[DFT-HSE06] Ba2N3Ta (C2/c): lattice constant a = 6.173 angstrom, unit-cell parameter b = 11.84 angstrom, unit-cell edge length c = 13.28 angstrom, conventional unit-cell parameter β = 91.09 ° [measured: a = 6.13, b = 11.815, c = 13.263 Å (single crystal, X-ray diffraction, on the paper's own axes)]
[DFT-r2SCAN] Sc4IrCu2Zn (R-3m): lattice constant a = 4.599 angstrom, unit-cell edge length c = 22.59 angstrom
[DFT-r2SCAN] orthorhombic perovskite CaHfS3: lattice constant a = 6.999 angstrom, unit-cell parameter b = 9.561 angstrom, unit-cell edge length c = 6.533 angstrom [measured: a = 6.98, b = 9.54, c = 6.52 Å (quoted experimental cell, on the paper's own axes)]
[DFT-r2SCAN] CdCu2Yb5 (I4/mcm): lattice constant a = 7.687 angstrom, unit-cell edge length c = 13.98 angstrom